With r2SCAN+rVV10 shifted to the HSE06 gap, we obtain for Cs3RbMo2S8 in P-3m1 a n(0) of 2.20, a high-frequency dielectric constant of 4.82, a refractive index n (λ = 589 nm) of 2.45, a Δn(λ → ∞) of 0.044, a birefringence Δn at 589 nm of 0.038 and a direct absorption edge (α = 1 μm⁻¹) of 2.77 eV.
With r2SCAN+U+rVV10 shifted to the HSE06 gap, we obtain for InV(BF4)F2 in P1 a n(0) of 1.58, a high-frequency dielectric constant of 2.49, a refractive index n (λ = 589 nm) of 1.61, a Δn(λ → ∞) of 0.019, a birefringence Δn at 589 nm of 0.027 and an Abbe coefficient of 25.
With r2SCAN+U shifted to the HSE06 gap, we obtain for ZnFeO3 in P-1 a n(0) of 2.75, a high-frequency dielectric constant of 7.56, a refractive index n (λ = 589 nm) of 3.72, a Δn(λ → ∞) of 0.757, a birefringence Δn at 589 nm of 1.397 and a direct absorption edge (α = 1 μm⁻¹) of 2.08 eV.
Calculations on CsCu2Sc3Se6 in C2/m with r2SCAN shifted to the HSE06 gap yield a n(0) of 2.72, a high-frequency dielectric constant of 7.40, a refractive index n (λ = 589 nm) of 3.30, a Δn(λ → ∞) of 0.106, a birefringence Δn at 589 nm of 0.279 and a direct absorption edge (α = 1 μm⁻¹) of 1.94 eV.
With r2SCAN+U shifted to the HSE06 gap, we obtain for KCrH2F6 in C2/c a n(0) of 1.41, a high-frequency dielectric constant of 1.98, a refractive index n (λ = 589 nm) of 1.42, a Δn(λ → ∞) of 0.051, a birefringence Δn at 589 nm of 0.052 and an Abbe coefficient of 75.
Calculations on CaTcF6 in P312 with r2SCAN shifted to the HSE06 gap yield a n(0) of 1.53, a high-frequency dielectric constant of 2.36, a refractive index n (λ = 589 nm) of 1.55, a Δn(λ → ∞) of 0.021, a birefringence Δn at 589 nm of 0.022 and an Abbe coefficient of 57.
Calculations on C16H11BrN2O3 in P-1 with r2SCAN+rVV10 shifted to the HSE06 gap yield a n(0) of 1.88, a high-frequency dielectric constant of 3.52, a refractive index n (λ = 589 nm) of 1.96, a Δn(λ → ∞) of 0.459, a birefringence Δn at 589 nm of 0.564 and an Abbe coefficient of 11.
Calculations on Rb4U3SnS12 in Im-3m with r2SCAN shifted to the HSE06 gap + SOC yield a n(0) of 3.70, a high-frequency dielectric constant of 13.7, a refractive index n (λ = 589 nm) of 2.70, a direct absorption edge (α = 1 μm⁻¹) of 0.81 eV, a computed absorption threshold measured from the band-gap energy of 0.08 eV and a direct absorption edge (α = 10 μm⁻¹) of 0.96 eV.
Calculations on Nd2(XeF2)5(AsF6)6 in C2/m with r2SCAN+rVV10 shifted to the HSE06 gap yield a n(0) of 1.50, a high-frequency dielectric constant of 2.25, a refractive index n (λ = 589 nm) of 1.51, a Δn(λ → ∞) of 0.167, a birefringence Δn at 589 nm of 0.180 and an Abbe coefficient of 52.
With r2SCAN shifted to the HSE06 gap, we obtain for K2LiPu3O12 in R-3m a n(0) of 2.17, a high-frequency dielectric constant of 4.72, a refractive index n (λ = 589 nm) of 2.36, a Δn(λ → ∞) of 0.195, a birefringence Δn at 589 nm of 0.365 and a direct absorption edge (α = 1 μm⁻¹) of 2.83 eV.
Calculations on C4H6N2O6 in P-1 with r2SCAN+rVV10 shifted to the HSE06 gap yield a n(0) of 1.65, a high-frequency dielectric constant of 2.74, a refractive index n (λ = 589 nm) of 1.68, a Δn(λ → ∞) of 0.286, a birefringence Δn at 589 nm of 0.307 and an Abbe coefficient of 40.
Experimentally, AgGaTe2 (I-42d) has a size of the birefringence of 0.017 (at 15000 nm). Experimentally, AgGaTe2 (chalcopyrite, I-42d) has a refractive index of 3.3 and an electronic permittivity of 11 (along c). With r2SCAN+rVV10 shifted to the HSE06 gap, we obtain for AgGaTe2 in P21/c a n(0) of 3.11, a high-frequency dielectric constant of 9.70, a refractive index n (λ = 589 nm) of 3.72, a Δn(λ → ∞) of 0.246, a birefringence Δn at 589 nm of 0.634 and a direct absorption edge (α = 1 μm⁻¹) of 1.44 eV.